## ordered Si0.5Ge0.5 (P3m1)
PET-OMat-S (machine-learned potential) results
cell volume per atom: 22.0 Å³ per atom

## CoAuCu2Sn4 (P2/m), -2% isotropic strain within the (001) plane
MACE-MPA-0 (machine-learned potential) results
cell volume per atom: 19.5 Å³ per atom

## SiO2 (P6_422), under uniaxial strain of +0.5% in the [11-20] direction
DFT-r2SCAN results
cell volume per atom: 13.7 Å³ per atom
observed: unstrained SiO2 (P6222): volume = 13.23 Å³/atom (diffraction)

## NiAgIn (P63/mmc)
PET-OMat-S (machine-learned potential) results
cell volume per atom: 16.9 Å³ per atom

## ordered Si3.5Ge0.5C3 (R3m)
GFN1-xTB (tight binding) results
cell volume per atom: 13.0 Å³ per atom

## Sc2BN3 (Immm)
DFT-PBEsol results
cell volume per atom: 9.5 Å³ per atom

## MgScAlO4 (R3m), +1.5% biaxial strain in the (0001) plane
DFT-PBEsol results
cell volume per atom: 11.0 Å³ per atom

## AlGaPSb (Pm)
MACE-MPA-0 (machine-learned potential) results
cell volume per atom: 24.8 Å³ per atom

## alpha-Si3N4 (P31c)
DFT (LDA) results
cell volume per atom: 10.4 Å³ per atom
observed: volume = 10.49 Å³/atom (diffraction)

## CrNbS4 (Cmmm)
DFT-PBEsol results
cell volume per atom: 18.3 Å³ per atom

## 1T-HfS2, under uniaxial strain of -1% in the [11-20] direction
DFT (LDA) results
cell volume per atom: 20.5 Å³ per atom

## Cd2ZnS2Se (P3m1)
RPBE results
cell volume per atom: 26.1 Å³ per atom